Si2GeN4 (P21/m), +3.6% shear strain between [100] and [010] by DFT (PBE) → theoretical bandgap energy 3.47 eV
HfZrW3Ti3Si8 (Pmm2), +2.4% biaxial strain in the (001) plane by BLYP → theoretical bandgap energy 0.00 eV
Li8PbO6 (No. 148), [1-100], [0001] shear strain component = +6.75% by DFT (PBEsol) → theoretical bandgap energy 2.47 eV
2H-GaSb, biaxially strained by +0.5% in the (0001) plane by PBE0 → theoretical bandgap energy 1.35 eV [lab value: GaSb (P63mc): band gap 0.84 eV (nanostructure, monochromated valence EELS onset)]
Rb2HfF6 (No. 164) by GW (G0W0 from PBE) → theoretical bandgap energy 10.44 eV
Hf2SSe3, isolated sheet by HSE06 hybrid DFT → theoretical bandgap energy 1.51 eV
GeSe (No. 186), under 2 GPa by LDA+SOC → theoretical bandgap energy 0.49 eV [lab value: GeSe (orthorhombic, Pnma) at ambient pressure: band gap 1.16 eV]
HfZr3O8 (P-4m2) by GW (G0W0 from PBE) → theoretical bandgap energy 5.66 eV